DFT results

A 2D form of BiSbSe₃ was studied in DFT-PBEsol (remark: without LO-TO splitting), where its ω_max(Γ) equals 201 cm-1.
marcasite-type RuSb2 (Pnnm) (+0.75% biaxial strain in the (100) plane) was studied in DFT-PBEsol (remark: without LO-TO splitting), where its ω_max(Γ) equals 245 cm-1.
CsAsF₆ (#148) was studied in DFT (LDA) (remark: without LO-TO splitting), where its ω_max(Γ) equals 676 cm-1.
Within rev-vdW-DF2, NbC (P63/mmc) (remark: without LO-TO splitting) is found to have an ω_max(Γ) of 660 cm-1.
ordered Ba₀.₅Sr₀.₅O (#123) (at 3 GPa) was studied in DFT-PBEsol (remark: without LO-TO splitting), where its ω_max(Γ) equals 305 cm-1.
KLaHf2O6 (I-42m) (+3% uniaxial strain along [001]) was studied in r²SCAN+D3(BJ) (remark: without LO-TO splitting), where its ω_max(Γ) equals 800 cm-1.
Within DFT (LDA), rock-salt YSe (Fm-3m) (-2.4% biaxial strain in the (001) plane) (remark: without LO-TO splitting) is found to have an ω_max(Γ) of 255 cm-1.
Within PET-MAD-S 1.6 (machine-learned potential), HfNbAlC (#164) (remark: without LO-TO splitting) is found to have an ω_max(Γ) of 622 cm-1.
Within DFT-PBE, SbGa2PAs2 (Imm2) (remark: without LO-TO splitting) is found to have an ω_max(Γ) of 293 cm-1.
ordered LiCl₀.₅I₀.₅ (#166) (-3.6% biaxial strain in the (10-10) plane, other dimensions held) was studied in DFT (LDA) (remark: without LO-TO splitting), where its ω_max(Γ) equals 382 cm-1.
Within PET-OMat-S (machine-learned potential), GaAl₂AsSb₂ (#44) (at 3 GPa) (remark: without LO-TO splitting) is found to have an ω_max(Γ) of 361 cm-1.
Within RPBE, anatase-type ZrO₂ (remark: without LO-TO splitting) is found to have an ω_max(Γ) of 574 cm-1. In experiments on ZrO2 (monoclinic, P21/c), the highest zone-centre phonon is 757 cm⁻¹ (highest Raman-active mode, Raman spectroscopy).
Within DFT-PBEsol, cubic BaZrO₃ (remark: without LO-TO splitting) is found to have an ω_max(Γ) of 508 cm-1. Measurements on it find a highest zone-centre phonon of 516 cm⁻¹ (cubic perovskite, single crystal, infrared reflectivity with Kramers-Kronig analysis).
InLiO (#12) was studied in SevenNet-0 (machine-learned potential) (remark: without LO-TO splitting), where its ω_max(Γ) equals 609 cm-1.
KSbSe₂ (#13) (-4.5% biaxial strain in the (100) plane, other dimensions held) was studied in PET-MAD-S 1.6 (machine-learned potential) (remark: without LO-TO splitting), where its ω_max(Γ) equals 218 cm-1.
SrMg₂CO (#156) (-2.4% biaxial strain in the (10-10) plane) was studied in PBE+D3 (remark: without LO-TO splitting), where its ω_max(Γ) equals 520 cm-1.
Y₂Sc₂AlN₅ (#8) was studied in PET-OMat-S (machine-learned potential) (remark: without LO-TO splitting), where its ω_max(Γ) equals 591 cm-1.
Within DFT-PBEsol, MgPdO2 (R-3m) (remark: without LO-TO splitting) is found to have an ω_max(Γ) of 468 cm-1.
Within DFT-PBEsol, tetragonal WO₃ (#130) (at 4 GPa) (remark: without LO-TO splitting) is found to have an ω_max(Γ) of 1073 cm-1.
Within PET-MAD-S 1.6 (machine-learned potential), W₂MoSe₉ (#65) (remark: without LO-TO splitting) is found to have an ω_max(Γ) of 267 cm-1.
SnCdSeTe (#25) was studied in PET-OMat-S (machine-learned potential) (remark: without LO-TO splitting), where its ω_max(Γ) equals 147 cm-1.
CsLaCl₄ (#166) (at 1.5 GPa) was studied in DFT-PBEsol (remark: without LO-TO splitting), where its ω_max(Γ) equals 253 cm-1.
In₂GaP₃ (#44) (-1.6% uniaxial strain along [001]) was studied in PET-OMat-S (machine-learned potential) (remark: without LO-TO splitting), where its ω_max(Γ) equals 350 cm-1.
Within PET-OMAD-S (machine-learned potential), TiS (#187) (+1% uniaxial strain along [0001]) (remark: without LO-TO splitting) is found to have an ω_max(Γ) of 387 cm-1.
Within DFT-r2SCAN, AlB2-type VB₂ (#191) (remark: without LO-TO splitting) is found to have an ω_max(Γ) of 927 cm-1.
Within DFT-r2SCAN, tetragonal perovskite PbTiO₃ (+0.8% uniaxial strain along [110]) (remark: without LO-TO splitting) is found to have an ω_max(Γ) of 693 cm-1. In experiments on unstrained PbTiO3 (tetragonal perovskite, P4mm), the highest zone-centre phonon is 626.8 cm⁻¹ (ceramic, 300 K, unpolarised Raman).
rock-salt ZrS was studied in PET-OMAD-S (machine-learned potential) (remark: without LO-TO splitting), where its ω_max(Γ) equals 264 cm-1.
Ni₂Bi₃ (#164) was studied in PET-OMat-S (machine-learned potential) (remark: without LO-TO splitting), where its ω_max(Γ) equals 147 cm-1.
Within SevenNet-0+D3(BJ) (machine-learned potential), HfZrO4 (P-4m2) (+1% biaxial strain in the (001) plane) (remark: without LO-TO splitting) is found to have an ω_max(Γ) of 631 cm-1.
ordered Cs₀.₅Li₀.₅Cl₀.₅Br₀.₅ (#160) was studied in PET-OMat-S+D3(BJ) (machine-learned potential) (remark: without LO-TO splitting), where its ω_max(Γ) equals 254 cm-1.
3R-MoSSe (R3m) (+3% uniaxial strain along [11-20]) was studied in SevenNet-l3i5+D3(BJ) (machine-learned potential) (remark: without LO-TO splitting), where its ω_max(Γ) equals 412 cm-1. Measurements on MoSSe (Janus 2H-type monolayer, P3m1) find a highest zone-centre phonon of 444 cm⁻¹ (monolayer, 10 K, Raman).
AgAu₃O₂ (#166) was studied in PBE+U+D3(BJ) (remark: without LO-TO splitting), where its ω_max(Γ) equals 550 cm-1.